DFT results

manganese(II) selenide, two-dimensional crystal, in the FeSe lattice by LDA → computed band gap 0.00 eV
TaC in F-43m by PBEsol → density 11.62 g/cm³, mean distance to the nearest neighbour 2.076 Å, lattice constant a 4.795 Å, mean distance from the Ta site to its 4 nearest neighbours 2.076 Å [observed: TaC (Fm-3m): density 14.48 g/cm³ (theoretical density)]
alpha-tin in No. 227, (111)-plane biaxial strain: +0.5% by MACE-MPA-0 (machine-learned potential) → energy relative to the unstrained cell 0.275 meV/atom, mean in-plane stress, positive in tension 0.244 GPa
TiSi₂O₆ in No. 21 by PBE0 → computed smallest direct gap 6.869 eV
BaBiS₂Br in No. 107 by PBEsol → density 5.183 g/cm³, mean distance to the nearest neighbour 2.912 Å, lattice constant a 4.688 Å, lattice constant c 14.29 Å, mean distance from the S site to its 2 nearest neighbours 2.646 Å
face-centered cubic iridium by PBEsol → volume 14.0 Å³ per atom [observed: volume 14.15 Å³/atom (diffraction)]
ZrPI in No. 156 by PBE+D3(BJ) → lowest optical phonon at the zone centre (negative if imaginary) 94.21 cm⁻¹
Sc2Tl in P63/mmc by PBE → density 6.973 g/cm³, mean distance to the nearest neighbour 3.001 Å, lattice constant a 5.071 Å, lattice constant c 6.295 Å, mean distance from the Tl site to its 11 nearest neighbours 3.184 Å